Compound	Space group	Case	Functional	Computed smallest direct gap [eV]	measured
Y2ScInN4	No. 65	pressure: 5 GPa	SCAN	1.256	-
Bi2OS2	No. 129	-	PBEsol+D3	0.784	optical gap = 0.99 eV (from a Tauc plot that assumes a direct transition, at an unstated temperature, by diffuse reflectance, on a powder)